{"formula": "MnP-type palladium monosilicide", "sg": "Pnma", "case": "-3% biaxial strain in (001), no Poisson relaxation", "xc": "HSE06", "remark": "without LO-TO splitting", "maximum zone-center phonon frequency (no LO-TO splitting) [cm^-1]": 429}
{"formula": "PdPt3Zn4", "sg": "P4/mmm", "case": "on the lattice of PdAu3Zn4", "xc": "PET-OMAD-S (machine-learned potential)", "remark": "without LO-TO splitting", "maximum zone-center phonon frequency (no LO-TO splitting) [cm^-1]": 179}
{"formula": "CuTiZr₂", "sg": "P4/mmm", "xc": "PBEsol", "remark": "without LO-TO splitting", "maximum zone-center phonon frequency (no LO-TO splitting) [cm^-1]": 239}
{"formula": "Cd₃SSe₂", "sg": "P31m", "xc": "PBEsol", "remark": "without LO-TO splitting", "maximum zone-center phonon frequency (no LO-TO splitting) [cm^-1]": 271}
{"formula": "ramsdellite titanium dioxide", "case": "under 10 GPa", "xc": "r2SCAN", "remark": "without LO-TO splitting", "maximum zone-center phonon frequency (no LO-TO splitting) [cm^-1]": 922, "experiment": "TiO2 (rutile, P42/mnm) at ambient pressure: highest zone-centre phonon = 826 cm⁻¹ (Raman-active B2g mode)"}
{"formula": "FeZn₂", "sg": "Cmcm", "xc": "r2SCAN", "remark": "without LO-TO splitting", "maximum zone-center phonon frequency (no LO-TO splitting) [cm^-1]": 265}
{"formula": "CaSeSnTe", "sg": "Pmm2", "xc": "SevenNet-0 (machine-learned potential)", "remark": "without LO-TO splitting", "maximum zone-center phonon frequency (no LO-TO splitting) [cm^-1]": 144}
{"formula": "Co₄Rh", "sg": "I4/m", "xc": "PBEsol", "remark": "without LO-TO splitting", "maximum zone-center phonon frequency (no LO-TO splitting) [cm^-1]": 247}
{"formula": "hexagonal molybdenum phosphide", "case": "+3% (112̄0) biaxial strain", "xc": "HSE06", "remark": "without LO-TO splitting", "maximum zone-center phonon frequency (no LO-TO splitting) [cm^-1]": 399, "experiment": "unstrained MoP (P-6m2): highest zone-centre phonon = 409 cm⁻¹ (single crystal, Raman at room temperature)"}
{"formula": "AtSY", "sg": "P2₁/m", "xc": "PET-MAD-S 1.6 (machine-learned potential)", "remark": "without LO-TO splitting", "maximum zone-center phonon frequency (no LO-TO splitting) [cm^-1]": 273}
{"formula": "In4GaN5", "sg": "R3m", "xc": "PET-MAD-S 1.6 (machine-learned potential)", "remark": "without LO-TO splitting", "maximum zone-center phonon frequency (no LO-TO splitting) [cm^-1]": 667}
{"formula": "BiIn₂S₆Sb", "sg": "Pmn2₁", "case": "-0.75% (100) biaxial strain", "xc": "MACE-MPA-0 (machine-learned potential)", "remark": "without LO-TO splitting", "maximum zone-center phonon frequency (no LO-TO splitting) [cm^-1]": 328}